Computed values

[HSE06@PBE] PbSiC2 (P-4m2, no. 115), cell parameters taken from SnSiC2: calculated Eg (direct) = 2.207 eV
[rSCAN] KMgYH6 (P3m1, no. 156) (remark: doubtful: it includes the strain energy of another functional's geometry): formation energy = -0.35 eV atom⁻¹
[PBE+D3(BJ)] ordered Cd0.5Zn0.5Cl2 (C2/m, no. 12), +4.5% shear, axes [010] and [001]: mean nearest-neighbour distance = 2.491 angstrom, distance from cadmium to the closest atom in its first coordination shell = 2.590 angstrom, longest Cd bond length in the first coordination shell = 2.665 angstrom
[PBE+D3(BJ)] ordered In0.5Ga0.5S, 2D slab: calculated band-gap energy = 1.95 eV
[rigid-ion Morse (force field)] ordered Sn0.5Si0.5O2 (Cmmm, no. 65), (001) in-plane biaxial strain of -2%: strain energy per atom = 12.75 meV/atom, mean in-plane normal stress in the tension-positive convention = -10.39 GPa
[PET-OMat-S (machine-learned potential)] ordered PtGe0.5Si0.5 (Pmc21, no. 26), ε_[010] = -1.5%, uniaxial: cell volume per atom = 16.0 Å3/atom
[PBE] M'-yttrium tantalate (remark: doubtful: it includes the strain energy of another functional's geometry): formation energy = -3.35 eV atom⁻¹ [measured: formation enthalpy -2067 kJ/mol (M' monoclinic, powder, 298 K, oxide melt solution calorimetry with literature oxide enthalpies)]
[RPBE+D3] LiBr (P63/mmc): softest optical mode frequency at q = 0 (negative if unstable) = 68.69 cm-1, average electronic part of the relative permittivity = 3.345, directionally averaged long-wavelength refractive index = 1.829, Δn (ne − no) = -0.005 [measured: LiBr (Fm-3m): electronic permittivity 3.16 (square of refractive index); LiBr (cubic, Fm-3m): refractive index 1.783 (single crystal, at 589 nm, 298 K)]